ordered Cd$_{0.25}$Hg$_{0.75}$Te (Cm) / MACE-MPA-0 (machine-learned potential) / volume: 37.0 Å³ per atom
BaPdZnAs$_2$ (C2/m), +1.6% biaxial strain in the (001) plane / GGA-PBE / volume: 23.2 Å³ per atom
Cd$_3$STe$_2$ (Cm) / GGA-PBE / volume: 32.3 Å³ per atom
CoNiGe2 (Pmc21), +1% uniaxial strain along [010] / DFT-LDA / volume: 12.6 Å³ per atom
InGaAlP$_3$ (P3m1), +2% biaxial strain in the (10-10) plane / PET-OMat-S (machine-learned potential) / volume: 23.3 Å³ per atom
LiInTe$_2$ (R3m), -1% biaxial strain in the (0001) plane / GGA-PBEsol / volume: 31.5 Å³ per atom
TiMoRu6 (P-6m2) / MACE-MPA-0 (machine-learned potential) / volume: 14.4 Å³ per atom
ordered In$_{0.4}$Ga$_{0.6}$N (R3m) / DFT-LDA / volume: 12.8 Å³ per atom
Sc$_4$Co$_7$Ge$_6$ (Im-3m), +0.8% uniaxial strain along [111] / r²SCAN / volume: 13.9 Å³ per atom
Ga3PAs2 (P3m1), at 6 GPa / PET-OMat-S (machine-learned potential) / volume: 21.1 Å³ per atom
β′-NbRu, at 12 GPa / GGA-PBEsol / volume: 14.8 Å³ per atom [experimental value: NbRu (P4/mmm) at ambient pressure: volume = 15.21 Å³/atom (diffraction)]
ordered Mg$_{0.5}$Zn$_{2.5}$Sb$_2$ (P-42m), at 4.5 GPa / DFT-LDA / volume: 22.8 Å³ per atom